[r²SCAN] SnAuCu (#139), +1.5% (001) biaxial strain, out-of-plane dimension fixed (remark: without LO-TO splitting): maximum zone-center phonon frequency (no LO-TO splitting) = 164 cm-1
[SevenNet-l3i5 (machine-learned potential)] Ga2In3P2Sb3 (#160), uniaxially strained by +1% along [0001] (remark: without LO-TO splitting): maximum zone-center phonon frequency (no LO-TO splitting) = 311 cm-1
[HSE06] nickel tungstate (#13), biaxially strained by -3% in the (100) plane (remark: not the ground state; without LO-TO splitting): maximum zone-center phonon frequency (no LO-TO splitting) = 926 cm-1; vs measured: unstrained NiWO4 (wolframite, monoclinic P2/c): highest zone-centre phonon 890 cm⁻¹ (powder, Raman spectroscopy)
[r²SCAN] Co3Mg2As (#166) (remark: without LO-TO splitting): maximum zone-center phonon frequency (no LO-TO splitting) = 354 cm-1
[r²SCAN] MoSi2-type Ti2Pd (I4/mmm) (remark: without LO-TO splitting): maximum zone-center phonon frequency (no LO-TO splitting) = 316 cm-1
[PBEsol] NaPSe2 (#166) (remark: doubtful; without LO-TO splitting): maximum zone-center phonon frequency (no LO-TO splitting) = 323 cm-1
[r²SCAN] Co3Al2Ge (Cmmm) (remark: without LO-TO splitting): maximum zone-center phonon frequency (no LO-TO splitting) = 379 cm-1
[HSE06] GaAl2YN4 (#6) (remark: without LO-TO splitting): maximum zone-center phonon frequency (no LO-TO splitting) = 762 cm-1
[PET-OMAD-S+D3(BJ) (machine-learned potential)] paraguanajuatite (bismuth selenide), uniaxially strained by -4.5% along [0001] (remark: without LO-TO splitting): maximum zone-center phonon frequency (no LO-TO splitting) = 181 cm-1; vs measured: unstrained Bi2Se3 (R-3m): highest zone-centre phonon 172.5 cm⁻¹ (Raman)
[PET-OMat-S (machine-learned potential)] BiNbHf2 (#123), same cell size and shape as Hf2NbSb (remark: without LO-TO splitting): maximum zone-center phonon frequency (no LO-TO splitting) = 200 cm-1
[PBEsol] Cu5Rh (#65) (remark: without LO-TO splitting): maximum zone-center phonon frequency (no LO-TO splitting) = 261 cm-1
[MACE-MPA-0 (machine-learned potential)] TiCrSi4C6 (Pmm2) (remark: without LO-TO splitting): maximum zone-center phonon frequency (no LO-TO splitting) = 798 cm-1
[PBEsol] GaIn4P2Sb3 (#160), biaxially strained by -2% in the (0001) plane (remark: without LO-TO splitting): maximum zone-center phonon frequency (no LO-TO splitting) = 337 cm-1
[PBEsol] In3B2P3As2 (Imm2) (remark: without LO-TO splitting): maximum zone-center phonon frequency (no LO-TO splitting) = 569 cm-1
[r²SCAN] V5Mo (Cmmm) (remark: without LO-TO splitting): maximum zone-center phonon frequency (no LO-TO splitting) = 289 cm-1
[PET-OMAD-S (machine-learned potential)] MgBeZn2Se4 (R3m) (remark: without LO-TO splitting): maximum zone-center phonon frequency (no LO-TO splitting) = 520 cm-1
[MACE-MPA-0 (machine-learned potential)] Ni2SrBaSi2 (#99) (remark: without LO-TO splitting): maximum zone-center phonon frequency (no LO-TO splitting) = 295 cm-1
[r²SCAN] InZn2AgO4 (#121), uniaxially strained by -3% along [110] (remark: without LO-TO splitting): maximum zone-center phonon frequency (no LO-TO splitting) = 580 cm-1
[PET-OMat-S (machine-learned potential)] RuSc2Mg3 (#123) (remark: without LO-TO splitting): maximum zone-center phonon frequency (no LO-TO splitting) = 291 cm-1
[PBEsol] PdPtTiMg (#216) (remark: without LO-TO splitting): maximum zone-center phonon frequency (no LO-TO splitting) = 303 cm-1
[MACE-MPA-0 (machine-learned potential)] ordered W0.5Mo0.5O3 (#160), at 8 GPa (remark: without LO-TO splitting): maximum zone-center phonon frequency (no LO-TO splitting) = 1076 cm-1
[PBEsol] AlGaScN3 (#186) (remark: without LO-TO splitting): maximum zone-center phonon frequency (no LO-TO splitting) = 764 cm-1
[HSEsol] Ag5Hf (#123) (remark: without LO-TO splitting): maximum zone-center phonon frequency (no LO-TO splitting) = 168 cm-1
[PBEsol] SnRhSr (#129), uniaxially strained by +2% along [110] (remark: without LO-TO splitting): maximum zone-center phonon frequency (no LO-TO splitting) = 190 cm-1
[PBEsol] AlB2N3 (Cmc21), at 12 GPa (remark: without LO-TO splitting): maximum zone-center phonon frequency (no LO-TO splitting) = 1144 cm-1
[r²SCAN] scheelite-type lutetium orthovanadate, biaxially strained by +2.4% in the (110) plane (remark: without LO-TO splitting): maximum zone-center phonon frequency (no LO-TO splitting) = 844 cm-1; vs measured: unstrained LuVO4 (I41/a): highest zone-centre phonon 830 cm⁻¹ (Raman)
[MACE-MPA-0 (machine-learned potential)] Co2La2I (#187) (remark: without LO-TO splitting): maximum zone-center phonon frequency (no LO-TO splitting) = 173 cm-1
[r²SCAN] AgYSrS3 (#63) (remark: without LO-TO splitting): maximum zone-center phonon frequency (no LO-TO splitting) = 296 cm-1
[HSE06] WTa4 (#166) (remark: without LO-TO splitting): maximum zone-center phonon frequency (no LO-TO splitting) = 176 cm-1
[PBEsol] germanium carbide (#136) (remark: without LO-TO splitting): maximum zone-center phonon frequency (no LO-TO splitting) = 810 cm-1
[r²SCAN] AlCoIrTi (#216), same cell size and shape as HfIrCoAl (remark: without LO-TO splitting): maximum zone-center phonon frequency (no LO-TO splitting) = 274 cm-1
[PBEsol] NiFrH (#63) (remark: without LO-TO splitting): maximum zone-center phonon frequency (no LO-TO splitting) = 1499 cm-1